DFT (r2SCAN) predicts that Ho3Cu3Sb4 (I-43d, #220) has a bulk modulus B of 85 GPa.

DFT (r2SCAN) predicts that Zr2Cu7 (C2/m) has a bulk modulus B of 152 GPa.

DFT (r2SCAN) predicts that LiRuO2 (C2/m) has a bulk modulus B of 131 GPa.

DFT (r2SCAN) predicts that GdMnSi (P4/nmm, #129) has a bulk modulus B of 79 GPa.

DFT (r2SCAN) gives Ti4ZnN2 (Cmcm) a bulk modulus B of 193 GPa.

r²SCAN+rVV10 predicts that NbSbO5 (C2/c) has a bulk modulus B of 212 GPa.

r²SCAN+U gives calcite-type VBO3 (R-3c) a bulk modulus B of 204 GPa.

r²SCAN+U gives TiVO3 (R-3, #148) a bulk modulus B of 190 GPa.

DFT (r2SCAN) gives CuInTe2 (I-42d) a bulk modulus B of 49 GPa. When it is measured, the bulk modulus is 45 GPa (at room temperature).

DFT (r2SCAN) gives KAg2As2 (I4/mmm, #139) a bulk modulus B of 56 GPa.

DFT (r2SCAN) gives Ta5W4 (I4/mmm, #139) a bulk modulus B of 248 GPa.

DFT (r2SCAN) predicts that rhombohedral LaOF (R-3m) has a bulk modulus B of 119 GPa.

r²SCAN+rVV10 predicts that Ge4Te3Se (R3m) has a bulk modulus B of 38 GPa.

r²SCAN+U gives Mg6NiO8 (Fm-3m, #225) a bulk modulus B of 155 GPa.

r²SCAN+U predicts that BaMnV2O8 (C2/c, #15) has a bulk modulus B of 61 GPa.

DFT (r2SCAN) gives Y5Sc4Ga4 (I4/m, #87) a bulk modulus B of 59 GPa.